Computed values

We ran PET-OMat-S (machine-learned potential) on Ce (cerium) (Fm-3m) and found that its V/N is 26.4 Å^3/atom. As measured, Ce (P63/mmc) has a volume of 34.38 Å³/atom (diffraction).
When a Sn-for-Ga substitution in InGaBi2 (P-4m2) (doped with 25% tin) is calculated with rSCAN, the near-Fermi-level density of states (DOS, window half-width ≈ 0.4 eV) is 0.279 states/eV per atom.
When a neutral Cu vacancy in Ti2CuAl (P4/mmm) (32-atom cell, from the pure elements) is calculated with PBEsol, the formation energy is 1.78 eV.
When Sb substituting for Te in rock-salt PbTe (Fm-3m) (1 in 16) is calculated with SevenNet-l3i5 (machine-learned potential), the ΔE_sub is 0.92 eV.